Simulation summary

CdTiTeO6 [P312] by PET-OMAD-S+D3(BJ) (machine-learned potential) -> isotropic shear modulus μ (Hill approximation) 49.01 GPa, E_Hill 130.1 GPa, elastic constant C11 252.8 GPa, elastic constant C12 132.4 GPa, elastic constant C13 78.12 GPa, elastic constant C33 133.7 GPa
cubic MgPd2Cu [No. 225] by HISS+SOC -> Poisson's ratio ν_H in the Hill approximation 0.290, longitudinal acoustic velocity (polycrystalline average) 4.840 km s⁻¹, S-wave velocity of the polycrystalline material 2.631 km s⁻¹, Debye temperature from elastic wave velocities 358.9 K
tetragonal YScRuAg [No. 99] by vdW-DF2 -> formation energy per atom -0.54 eV per atom
rhombohedral BaBiO3 [No. 146] by MS0 -> cell volume per atom 18.3 Å³ per atom; vs lab value: BaBiO3 (C2/m): volume 16.42 Å³/atom (diffraction)
K2MgGeSe3S [Cm] by MS-B86bl -> electron band mass 0.76 m0
orthorhombic Fr2PdPtO4 [No. 38] by HSE06 -> formation energy per atom -0.77 eV per atom
CaMg2NAs [P4/mmm] by r2SCAN+D3(BJ) -> formation energy per atom -1.04 eV per atom
MgZn2Te3 [Cmc21] by PBEsol -> cell volume per atom 29.7 Å³ per atom
CaV2O6 [C2/m], +0.5% uniaxial strain along [001] by r2SCAN -> softest optical mode frequency at q = 0 (negative if unstable) 112.5 cm-1, mean high-frequency relative permittivity 3.740, long-wavelength index of refraction (isotropic average) 1.934
monoclinic RbK2TlBr4 [No. 10], under biaxial strain of +2.4% in the (001) plane by RS-DDH+SOC -> calculated direct gap E_g,dir 5.754 eV
BaNbBiO6 [P312] by AM05 -> electron band mass 0.49 m0
Zr3S2Se4 [R3], at 1.5 GPa by GFN1-xTB (tight binding) (remark: doubtful: it relaxed to a cell whose proportions differ from the given one's by over 8%; without LO-TO splitting) -> highest-frequency Γ mode without LO–TO splitting 268 cm-1